Calculated properties

With r²SCAN+D3(BJ), we obtain for C2N2S3 (No. 62) (at 4 gigapascals) a mean electron mass of 0.69 m_e.
Calculations on orthorhombic Re2U (+3% (001) biaxial strain) with TASK yield a density of states within about 0.4 eV of the Fermi level of 1.448 states/eV per atom.
With AM05, we obtain for gamma-Cu3Sn (Fm-3m) (at 4 GPa) a density of states within about 0.2 eV of the Fermi level of 0.204 states/eV per atom and a mean Fermi velocity of 12.64 10⁵ m/s.
Calculations on V3Nb3Ge2Si (P-62m) (spins ferromagnetic) with OFR2 (remark: doubtful: it includes the strain energy of another functional's geometry) yield an energy of formation of -0.51 eV/atom.
Calculations on pyrite-type PbO2 (No. 205) with vdW-DF3-opt1 yield a shear modulus (Hill average) of 62.05 GPa, a Young's modulus (Hill average) of 163.9 GPa, an elastic constant C11 of 219.2 GPa, an elastic constant C12 of 118.7 GPa, an elastic constant C44 of 71.46 GPa and a Poisson's ratio (Hill average) of 0.321.
Calculations on Ag2K2Rb2AsP (No. 1) (P1 atomic arrangement with 67% mixed pairs) with AM05 (remark: doubtful: it includes the strain energy of another functional's geometry) yield an energy relative to the Pm order of 0.175 meV/atom.
Calculations on Nb3SnPb2O9 (No. 65) ([100], [001] shear strain component = +1.12%) with PBEsol+DMFT yield a largest lasting moment of a d shell in the paramagnet of 0.191 μB, a largest instantaneous moment of a d shell of 1.488 μB and a mass enhancement of the quasiparticles of 1.183.
With HSE, we obtain for Al5Ir2Ti (No. 139) a volume of 14.9 Å³/atom.
Calculations on GeIn4STe6 (No. 164) with rev-vdW-DF2 yield a volume of 29.3 Å³/atom.
Calculations on Hg2Zn3MgTe6 (No. 5) (-1.6% (001) biaxial strain) with revM11 yield a calculated smallest direct gap of 5.565 eV.
With HSE, we obtain for C4H7BrINTe2 (No. 9) (at 3 gigapascals) a longest distance from I to its first shell of neighbours of 3.135 Å and a change in volume of -23.25 %.
With r²SCAN, we obtain for GaFe3N (No. 63) (remark: doubtful) a volume of 10.9 Å³/atom.
With GGA-PBEsol, we obtain for Li2Ba2AsBi (No. 38) an energy of formation of -0.92 eV/atom.
Calculations on GaSb2Se (R3m) (+3.6% shear strain between [0001] and [11-20]) with r²SCAN+D3(BJ) yield a mean distance to the nearest neighbour of 2.697 Å, a shortest distance from Ga to its first shell of neighbours of 2.556 Å and a longest distance from Ga to its first shell of neighbours of 2.561 Å.
With r²SCAN, we obtain for Al3Ga3InP7 (No. 160) a volume of 21.1 Å³/atom.
As measured, SnSe (Fm-3m) has a volume of 27.27 Å³/atom (diffraction). Calculations on SnSe (No. 87) with HSE yield a volume of 34.5 Å³/atom.